- AsPSnZn (I2₁2₁2₁, orthorhombic), +3.6% uniaxial strain along [100]: GGA-PBEsol energy relative to the unstrained cell 6.067 meV/atom, uniaxial stress, positive in tension 2.424 GPa
- CaS₃SrZn (Cmcm, orthorhombic): PET-MAD-S 1.6 (machine-learned potential) (remark: without LO-TO splitting) top optical phonon 322 cm-1
- BaCu₂P₂ (I4/mmm, tetragonal), +2.4% biaxial strain in the (100) plane: PET-OMat-S (machine-learned potential) energy relative to the unstrained cell 8.442 meV/atom, mean in-plane stress, positive in tension 2.896 GPa
- Al3B3N5As (Cm): r²SCAN+D3(BJ) density of states within about 0.4 eV of the Fermi level 0.086 states/eV per atom
- Ge₂La₃Pd₂ (Immm, orthorhombic): PET-OMat-S (machine-learned potential) volume 25.7 Å³/atom
- ordered In₀.₅Ga₀.₅As (P3m1, trigonal): HSE06 hybrid DFT calculated band gap 0.53 eV; vs experimental value: In0.5Ga0.5As (alloy): band gap = 0.8 eV (polycrystal, 100 K, direct, n = 5e16 to 2.5e18 cm-3, photoconductivity)
- ZrS3 (Cmcm): rev-vdW-DF2 hole mass (harmonic mean over directions) 1.145 m_e; vs experimental value: ZrS3 (P21/m): hole mass = 0.49 m_e (along a, nano-ARPES)
- ordered Mo₀.₅W₀.₅S₁.₇₅Te₀.₂₅ (P3m1, trigonal): HSE06+D3 volume 18.6 Å³/atom
- AgNbO₄Rb₂ (I4̄2m, tetragonal): GGA-PBEsol (remark: without LO-TO splitting) top optical phonon 774 cm-1
- CrIr₂Mo (P2/m, monoclinic): PET-OMat-S (machine-learned potential) energy of formation -0.26 eV/atom
- ordered Mg₀.₅Zn₀.₅SnAs₂ (Aem2, orthorhombic): SevenNet-0 (machine-learned potential) energy of formation -0.24 eV/atom
- FeO₆RuSr (P3̄1c, trigonal), -1.5% biaxial strain in the (0001) plane: r2SCAN meta-GGA volume 12.9 Å³/atom
- AlGa₄Ir (I4/mcm, tetragonal), -3.6% biaxial strain in the (001) plane, other dimensions held: r2SCAN meta-GGA energy relative to the unstrained cell 33.27 meV/atom, mean in-plane stress, positive in tension -9.806 GPa
- CsHgKPb (Ama2, orthorhombic): HSE06 hybrid DFT calculated smallest direct gap 0.809 eV
- Co2FeAl (Fm-3m): AM05 volume 11.1 Å³/atom
- ZrTi3Se8 (R-3m): N12 (remark: doubtful: it includes the strain energy of another functional's geometry) energy of formation -1.07 eV/atom
- NbCr6Ge6 (P6/mmm): SCAN density of states within about 0.4 eV of the Fermi level 0.825 states/eV per atom
- AsFe₃ (Pm3̄n, cubic): MACE-MPA-0 (machine-learned potential) volume 12.1 Å³/atom
- Pd₂SnZr₂ (P4/mbm, tetragonal): HSE06 hybrid DFT (remark: doubtful: it includes the strain energy of another functional's geometry) energy of formation -0.84 eV/atom
- ordered Hf₀.₅Ti₀.₅NiSi (R3m, rhombohedral): HSE06 hybrid DFT energy of formation -0.85 eV/atom
- CuFeO₆Sb₂ (R3, rhombohedral): HSE06 hybrid DFT largest spin moment on one atom 4.166 μB
- Au₂InSb (P2₁/m, monoclinic), P21/m order with 60% unlike pairs: r2SCAN meta-GGA calculated band gap 0.00 eV
- SeV₂ (P4/nmm, tetragonal): DFT-LDA density of states within about 0.2 eV of the Fermi level 0.835 states/eV per atom
- LiAsO2 (P21/m): PBE0 calculated band gap 4.63 eV
- Ga6NP4As (P3m1): GFN1-xTB (tight binding) bulk modulus 69 GPa
- Na₂NiS₂ (Ibam, orthorhombic): PET-OMat-S (machine-learned potential) (remark: not the ground state) bulk modulus 36 GPa
- AlRu₃SnY (P6/mmm, hexagonal): DFT-LDA volume 17.5 Å³/atom
- Ba₄Ga₃Ge (Pmm2, orthorhombic): GGA-PBEsol energy of formation -0.45 eV/atom
- In2Au2Sn (P3m1): GGA-PBEsol (remark: doubtful) density of states within about 0.2 eV of the Fermi level 0.439 states/eV per atom
- PtS₈Ti₃ (R3̄m, rhombohedral): PET-OMat-S+D3(BJ) (machine-learned potential) energy of formation -1.12 eV/atom
- Fe₅Ni₂ (C2/m, monoclinic): PBEsol+DMFT largest lasting moment of a d shell in the paramagnet 2.057 μB, largest instantaneous moment of a d shell 2.478 μB
- Ge₆Se₅Te (C2/m, monoclinic), -1% biaxial strain in the (010) plane: GGA-PBEsol energy relative to the unstrained cell 1.927 meV/atom, mean in-plane stress, positive in tension -1.411 GPa